DFT results

Formula; Space group; System; experimental value; Method; Remark; Result
2Ha-TaSe2; -; -; -; DFT (r2SCAN); -; "photon-energy span of the optically clear window above the lowest-lying plasmon mode 0.50 eV; spectral width of the hyperbolic region 0.49 eV; chroma C* 7; L* 59; a* (CIE 1976 L*a*b*) -4; color coordinate b* -5"
BaY6Mg2O12; P-6; (11-20) surface; -; DFT (r2SCAN); perhaps lowered by a distortion; surface energy σ 0.99 J/m2
EuLu2O4; Pnma; -; saturation moment per atom 1 μB (powder, in a saturating field, 1.8 K, SQUID magnetization to 5 T); DFT (r2SCAN); the magnetic order is undecided; magnetic moment 0.00 μ_B/atom
trigonal BiInTeO6; P-31c; -; -; G0W0 with spin-orbit coupling; -; computed energy gap 3.48 eV